Computed values

r²SCAN gives Tc4Os3Al [P-1] a calculated band gap of 0.00 eV. HSE gives germanium selenide (GeSe) [Pmn2<sub>1</sub>] a calculated band gap of 0.83 eV. Measurements on GeSe (Pnma) find a band gap of 1.0 eV (single crystal, optical absorption). HSE predicts that NaLi<sub>3</sub>Hg<sub>2</sub>O<sub>4</sub> [Pm] has a calculated band gap of 3.46 eV. HSE predicts that InGeRuO6 [P-31c] has a calculated band gap of 2.42 eV. r2SCAN+U gives Cs4BiCu6SbF22 [Pm] a calculated band gap of 2.08 eV. r²SCAN gives La<sub>3</sub>Ag<sub>3</sub>Al<sub>2</sub> [Pmm2] a calculated band gap of 0.00 eV. r2SCAN+rVV10 gives CuMnOSe [P4/nmm] a calculated band gap of 0.00 eV. r2SCAN+rVV10 gives In<sub>2</sub>Sn<sub>2</sub>S<sub>5</sub> [P2<sub>1</sub>/m] a calculated band gap of 0.81 eV. an optimally tuned hybrid gives Ni2In-type CaF2 [P63/mmc] a calculated band gap of 11.22 eV. Measurements on CaF2 (Fm-3m) find a band gap of 11.8 eV. r²SCAN gives Cd<sub>7</sub>CoCr<sub>22</sub>S<sub>40</sub> [Cm] a calculated band gap of 0.00 eV. r²SCAN predicts that Co<sub>7</sub>Si [Fm-3m] has a calculated band gap of 0.00 eV. r²SCAN gives Sr<sub>2</sub>Y<sub>2</sub>CP<sub>2</sub> [Cc] a calculated band gap of 0.86 eV. r²SCAN predicts that Mg<sub>2</sub>Pd<sub>6</sub>Ag [P4<sub>2</sub>/mnm] has a calculated band gap of 0.00 eV. HSE gives molybdenum oxydichloride (MoOCl<sub>2</sub>) [C2/m] a calculated band gap of 0.00 eV. r²SCAN gives ZnScO<sub>2</sub> [P2/m] a calculated band gap of 2.25 eV. r²SCAN predicts that TiVSi<sub>4</sub> [Amm2] has a calculated band gap of 0.00 eV. r2SCAN+U+rVV10 predicts that CrSnSeO<sub>4</sub> [P2<sub>1</sub>] (remark: without spin-orbit coupling) has a calculated band gap of 0.00 eV. r2SCAN+rVV10 predicts that CrS2 [P-3m1] has a calculated band gap of 0.00 eV. r²SCAN predicts that Ti<sub>7</sub>Ge [P222] has a calculated band gap of 0.00 eV. r²SCAN predicts that Ti<sub>6</sub>VFe<sub>5</sub>N<sub>2</sub> [R-3m] has a calculated band gap of 0.00 eV. HSE gives CrWN<sub>2</sub> [Amm2] a calculated band gap of 0.06 eV. HSE predicts that BaMn<sub>4</sub>As<sub>2</sub>Te<sub>2</sub> [I4/mmm] has a calculated band gap of 1.31 eV. r²SCAN gives CaAg<sub>2</sub>WS<sub>4</sub> [P-1] a calculated band gap of 1.21 eV. r2SCAN+rVV10 gives GaCrMoTe<sub>4</sub> [Cm] a calculated band gap of 0.00 eV.